First-principles data

## AlB2-type HfB2 in P6/mmm, +1.5% shear strain between [1-100] and [11-20]
r²SCAN results
D(E) averaged from about 0.2 eV below to about 0.2 eV above EF: 0.096 states/eV per atom
direction-averaged Drude plasma frequency: 4.771 eV
directionally averaged resistivity–mean free path product: 22.16 10⁻¹⁶ Ω m²
strain energy per atom: 1.912 meV/atom
shearing stress (τ): 4.159 GPa

## Zr₂HfC in P6₃/mmc
PBEsol results
remark: without LO-TO splitting
maximum zone-center phonon frequency (no LO-TO splitting): 558 cm⁻¹

## indium(III) nitride in F4̄3m
GFN1-xTB (tight binding) results
bulk modulus B0: 77 GPa
expt.: InN (wurtzite, P63mc): bulk modulus 144 GPa (X-ray diffraction)

## 3C-carborundum in F4̄3m, -1% uniaxial deformation along [001]
PBE results
cell volume per atom: 10.4 Å^3/atom
expt.: unstrained SiC (F-43m): volume 10.35 Å³/atom (diffraction)

## AlNi in R3̄m
PBEsol results
cell volume per atom: 12.2 Å^3/atom
expt.: AlNi (Pm-3m): volume 11.96 Å³/atom (diffraction)

## Nb₂WCN₂ in P6̄m2
r²SCAN results
formation energy per atom: -0.74 eV per atom

## calcium nitride chloride in R3̄m
PBEsol results
remark: without LO-TO splitting
maximum zone-center phonon frequency (no LO-TO splitting): 432 cm⁻¹

## SrGaSnH in P3m1, +1.6% (0001) biaxial strain
PBE results
strain energy per atom: 3.936 meV/atom
half-trace of the in-plane stress tensor (compression negative): 1.747 GPa

## NbAgCuAl in P4mm
r²SCAN results
formation energy per atom: -0.12 eV per atom

## ZrTi₂B₆ in R3̄m
PBE results
arithmetic mean of the Voigt and Reuss shear moduli: 241.5 GPa
VRH Young's modulus: 545.2 GPa
ω_max(Γ) of the simulation cell: 866.8 cm⁻¹
energy relative to the composition-weighted average of TiB₂ and ZrB₂ in their P6/mmm forms: 41.60 meV/atom
Poisson's ratio νH in the Hill approximation: 0.129
longitudinal wave velocity of the polycrystalline aggregate: 10.59 km s⁻¹

## antifluorite disodium sulfide in Fm3̄m, +1.5% (110) biaxial strain
PBE0@PBE results
theoretical energy band gap: 4.08 eV

## LiBaBi in P6₃/mmc
GW (G₀W₀@PBE) results
theoretical energy band gap: 0.86 eV